First-principles data

formula	symmetry	case	method	remark	result	measured
SmCo2B2	I4/mmm	-	r²SCAN	4f moments left out	net magnetic moment μ 0.00 μ_B/atom	-
Ba2CuNiN2	P-1	-	r²SCAN	-	cell volume per atom 20.4 Å^3/atom	-
ZrO2: monoclinic ZrO2 with 1 Cl, 1 Nb and 1 O added, and 1 Zr removed, structure 98caac	-	-	PBEsol	-	total energy change from the initial state -0.61 eV	-
BaErO2F	Pnma	-	r²SCAN	4f moments left out	net magnetic moment μ 0.00 μ_B/atom	-
YInO2	R-3m	-	r²SCAN	-	density 5.90 g/cm³; signed distance to the hull of all other phases (positive above) 317 meV per atom; atomisation energy per atom 5.54 eV per atom	-
RbAu4Sn5	P63/mmc	(0001) surface plane	r²SCAN	-	WF 1.47 eV	-
LiZnVO4	R-3	-	r²SCAN	-	cell volume per atom 13.0 Å^3/atom	-
rhodium monotelluride (RhTe)	R-3m	-	r²SCAN	-	cell volume per atom 22.4 Å^3/atom	RhTe (P63/mmc): volume = 19.51 Å³/atom (diffraction)
Si: silicon with 2 B and 1 N added, and 2 Si removed, in charge state −1, structure 03ce9f	-	-	r²SCAN	-	total energy change from the initial state -0.56 eV	-
LaRhSb	Pnma	(1 0 1) surface plane	r2SCAN+rVV10	-	WF 2.75 eV	-
Pd6Ga2P	P-62m	-	BEEF-vdW	-	formation energy per atom -0.57 eV per atom	-
fluorite-type lead fluoride	-	(2 1 1) surface plane	r²SCAN	-	γ_surf 0.36 J m-2	-